Computed values

As$_{2}$Te$_{2}$Se (R$\bar{3}$m, rhombohedral) was studied in diffusion Monte Carlo on cohesion (with LDA's fixed nodes, against r²SCAN), where its cohesive energy correction ΔE$_{coh}$ from diffusion quantum Monte Carlo equals 0.02 eV/atom.
Within DFT-r2SCAN, gamma TiAl (100) is found to have a work function Φ of 4.40 eV.
Zr$_{2}$TiC$_{2}$ (C2/m, monoclinic) was studied in DFT-r2SCAN, where its magnetic moment equals 0.00 μ_B/atom.
Within DFT-r2SCAN, EuGa4 (I4/mmm) (remark: the magnetic order is undecided) is found to have a magnetic moment of 1.39 μ_B/atom. Experiment gives it a saturation moment per atom of 1.38 μB (single crystal, in a saturating field, saturation magnetization).